Computed values

According to rev-vdW-DF2, a 2D slab of W$_{4}$SSe$_{7}$ (Cm) (1L) has a directionally averaged hole effective mass (harmonic mean) of 0.453 m₀.

At the LDA level, rock-salt ZnS (Fm-3m) shows a highest phonon frequency at q = 0 for the cell used in the calculation of 282.8 cm-1.

According to PBEsol, a (110)-oriented surface of SrCa (P4/mmm) (thickness t = 8.6 Å) has an E$_{vac}$ − E$_{F}$ of 1.14 eV.

Measurements on bulk CdGeP2 (I-42d) find a band gap of 1.8 eV (0 K). At the HSE06@PBE level, a (110)-oriented surface of CdGeP$_{2}$ chalcopyrite (thickness t = 10.1 Å) shows a calculated minimum vertical band gap of 1.773 eV.

At the PBEsol level, a (100)-oriented surface of monoclinic CoGe (thickness t = 17.1 Å) shows an E$_{vac}$ − E$_{F}$ of 4.56 eV.

According to rVV10, a neutral Mo vacancy (site 2 of 2) in Ta$_{2}$Mo$_{2}$SSe$_{7}$ (P3m1) (36-atom supercell) has a density of electronic states g(E) within roughly 0.4 eV on either side of the Fermi level of 0.609 states/eV per atom.

Experimentally, CoSi2 (Fm-3m) has a work function of 4.55 eV (polycrystal). According to PBEsol, a (110)-oriented surface of fluorite-type CoSi$_{2}$ (thickness t = 9.4 Å) has an E$_{vac}$ − E$_{F}$ of 4.97 eV.

At the r2SCAN+rVV10 level, In at the Pb position in ScPb$_{2}$TaO$_{6}$ (Amm2) (1/8 substitution) shows a total spin moment m$_{s}$ of the cell of 1 μB and a maximum local spin moment of 0.156 μB.

At the optB88-vdW level, a neutral N vacancy (next to 6 Hf) in Hf3ZrN4 (Pm-3m) (32-atom cell) shows a density of electronic states g(E) within roughly 0.4 eV on either side of the Fermi level of 0.317 states/eV per atom.

According to PBE, GaAlSb2 (Cm) (remark: without LO-TO splitting) has a highest optical phonon frequency at Γ of 306 cm-1.

At the PBE level, a neutral C vacancy in Si$_{2}$CGe (P$\bar{4}$m2) (supercell size: 32 atoms, reference: pure elements) (remark: doubtful: it includes the strain energy of another functional's geometry) shows an E$_{f}$ of 0.17 eV.

At the r²SCAN level, P substituting for N (next to 2 Hf and 4 Ti) in HfTiN2 (P4/mmm) (6.25% P) shows a density of electronic states g(E) within roughly 0.4 eV on either side of the Fermi level of 0.386 states/eV per atom.

In the lab, Al2SiO5 (P-1) shows a formation enthalpy of -2590 kJ/mol (298.15 K, solution calorimetry and heat capacities). At the PBEsol+D3 level, kyanite (Al$_{2}$SiO$_{5}$) (remark: doubtful: it includes the strain energy of another functional's geometry) shows an enthalpy of formation of -3.08 eV atom⁻¹.

At the rev-vdW-DF2 level, a 2D slab of CrSbS$_{3}$ (P3m1) (2-layer-thick film) shows an average nearest-neighbor distance of 2.412 Å, a z$_{max}$ − z$_{min}$ of the atomic positions of 15.41 Å and an average interlayer spacing of 9.146 Å.

According to PBEsol, MgCdZn2O4 (P3m1) has a directionally averaged hole effective mass (harmonic mean) of 0.604 m₀.

In the lab, CdTe (hexagonal, P63mc) shows an optical gap of 1.41 eV (SILAR-grown polycrystalline film, 272 nm thick, grain size about 22 nm). According to HSE06@PBE, the (10-10) surface of wurtzite CdTe (P63mc) (15.7 Å film) has a calculated minimum vertical band gap of 1.928 eV.